PBEsol gives ordered NiAs0.5Sb0.5(11-20) (P-6m2, no. 187) (d_slab = 7.5 Å) a calculated bandgap energy of 0.00 eV.
PBE gives hexagonal diamond Si(0001) (P63/mmc, no. 194) (H-capped slab of thickness 12.7 Å) a valence band maximum below the vacuum level of 4.57 eV.
Experiment gives BP (F-43m) a smallest direct gap of 4.25 eV (film, photo- and electroreflectance). LDA gives wurtzite BP(10-10) (d_slab = 11.1 Å) a calculated lowest direct bandgap of 1.472 eV.
r2SCAN gives beta-Sn3N4(0001) (d_slab = 8.6 Å) (remark: doubtful: it includes the strain energy of another functional's geometry) a surface energy σ of 1.86 J/m².
Measurements on AlN (P63mc) find a band gap of 6.0 eV (hexagonal). r2SCAN gives wurtzite AlN (P63mc, no. 186) a calculated maximum gap around the Fermi energy of 4.722 eV and a calculated E_LUMO − E_HOMO of 4.722 eV.
PBE gives orthorhombic SnAg3(100) (d_slab = 7.3 Å) a surface energy σ of 0.60 J/m².
r2SCAN gives Pd5Ti3 (P4/mmm, no. 123) a N(E) within ~0.2 eV of E_F of 0.645 states/eV per atom.
r2SCAN gives Ti substituting for In (site 3 of 3) in In3GaP4 (P1) (1 in 12) an a of 4.067 Å, a b of 7.080 Å, a c-axis lattice parameter of 7.095 Å, a ⟨d_NN⟩ (dopant site, 4-fold coordination) of 2.439 Å and a relative change in volume per atom of -0.746 %.
PBE predicts that ordered PbSe0.25S0.75 (Pm-3m, no. 221) (remark: doubtful: the cell and its end members may not have kept one structure) has a formation energy referenced to the Fm-3m phases of PbS and PbSe of 9.868 meV/atom.
SevenNet-l3i5 (machine-learned potential) predicts that a neutral tin vacancy in SnAgSe2 (R-3m, no. 166) (28-atom simulation cell, with respect to the elemental phases) has a ΔE_f of 0.80 eV.
PBEsol+D3 predicts that Cd2ZnMg3Te6(010) (Cm, no. 8) (d_slab = 20.4 Å) has a valence band maximum below the vacuum level of 5.44 eV.
rev-vdW-DF2 gives a neutral N interstitial in NiB (Cmcm) (24-atom cell, B-rich) (remark: doubtful: it includes the strain energy of another functional's geometry) a ΔE_f of 4.30 eV.